Q: What does r2SCAN give for Ca2Li4Si2S3 in No. 166?
A: The rigidity modulus is 42 GPa and the modulus of elasticity in tension is 98 GPa.

Task: estimate the PBEsol result for CsCl-type RbBr in No. 221.
Answer: V/N 34 Å³ per atom
Experimentally, RbBr (Fm-3m) has a volume of 40.65 Å³/atom (diffraction).